Calculations on scheelite CaO4W with DFT-LDA yield a V/N of 12 Å^3/atom. In experiments on it, the volume is 13.03 Å³/atom (diffraction).

With rVV10, we obtain for monoclinic NiPtSe4 [P2/m] an E_form of -0.3 eV atom⁻¹.

With DFT (PBEsol), we obtain for NbSbP2O10 [P4mm] (+0.8% biaxial strain in the (001) plane) an energy relative to the unstrained structure of 1.737 meV per atom and an avg. in-plane stress (+ = tension) of 2.940 GPa.

With r2SCAN meta-GGA, we obtain for orthorhombic GaO [Immm] a V/N of 13 Å^3/atom.

With DFT-LDA, we obtain for Mg2ZrO4 [C2/m] an E_form of -3.1 eV atom⁻¹.

With HSE12s, we obtain for L12 CrNi3 [Pm-3m] (remark: doubtful: the cell isn't fully relaxed) a computed electronic band gap of 0.0 eV.

With DFT (PBEsol), we obtain for tetragonal Lu2MgZn [P4/mmm] (remark: without LO-TO splitting) a highest optical phonon frequency at Γ of 223 cm⁻¹.

Calculations on cubic LuNbO4 [F-43m] with HSE06 hybrid DFT yield a computed minimum direct band gap of 6.100 eV, a Voigt–Reuss–Hill shear modulus of 11.26 GPa, a modulus of elasticity (Hill average) of 32.12 GPa, an elastic tensor component C11 of 82.41 GPa, an elastic tensor component C12 of 67.08 GPa and an elastic tensor component C44 of 14.58 GPa.

Calculations on CdHg3Te4 [I-42m] (at 3 GPa) with DFT-LDA (remark: without LO-TO splitting) yield a highest optical phonon frequency at Γ of 176 cm⁻¹.

With HSEsol, we obtain for orthorhombic BTa [Cmcm] (remark: without LO-TO splitting) a highest optical phonon frequency at Γ of 619 cm⁻¹.

With AK13, we obtain for tetragonal Ba4O5Sr [I4/m] a computed electronic band gap of 3.7 eV.

Calculations on monoclinic LaTe2 [C2/m] (uniaxial [100] strain of -0.75%) with r2SCAN meta-GGA (remark: doubtful) yield a static dielectric constant of 23.

With HSE06 hybrid DFT, we obtain for rhombohedral CdIn4O8Zn [R3m] a computed electronic band gap of 2.1 eV.

With HSE06+D3, we obtain for tetragonal AgH4MoNSe4 [I-4] (constrained to the AgH4MoNS4 lattice) (remark: without LO-TO splitting) a highest optical phonon frequency at Γ of 3394 cm⁻¹.

With r2SCAN meta-GGA, we obtain for rhombohedral AsBe3H3Sb2Sr3 [R3] a static dielectric constant of 13.

Calculations on tetragonal Ag2AsCuSe4 [I-4] with HSE06 hybrid DFT yield a computed minimum direct band gap of 0.615 eV and a hole eff. mass (directional harmonic avg.) of 0.200 m0.

Calculations on tetragonal Cu2W3 [I4/mmm] with mBEEF yield a V/N of 14 Å^3/atom.

With r2SCAN meta-GGA, we obtain for tetragonal F4MnRb2 [I4/mmm] (remark: not the ground state) a largest local spin magnetic moment μ_spin of 4.421 μB.

With HISS, we obtain for cubic Co3NiSi8 [Pm-3m] (+4.5% biaxial strain parallel to (110), zero out-of-plane strain) a near-Fermi-level density of states (DOS, window half-width ≈ 0.4 eV) of 0.246 states/eV per atom, an energy relative to the unstrained structure of 63.27 meV per atom and an avg. in-plane stress (+ = tension) of 16.59 GPa.

With r2SCAN meta-GGA, we obtain for rhombohedral Cd5PbS6 [R3] a static dielectric constant of 10.

Calculations on tetragonal BaGe2PdSi [I4mm] with MS0 yield a V/N of 21 Å^3/atom.

With SevenNet-0+D3(BJ) (machine-learned potential), we obtain for rhombohedral Cd2MgO5Zn2 [R3m] an E_form of -1.5 eV atom⁻¹.

With optB86b-vdW, we obtain for WV2C2 [R-3m] a V/N of 11 Å^3/atom.

Calculations on MgCoO2 [P4/mmm] with r2SCAN meta-GGA (remark: not the ground state) yield a V/N of 9 Å^3/atom.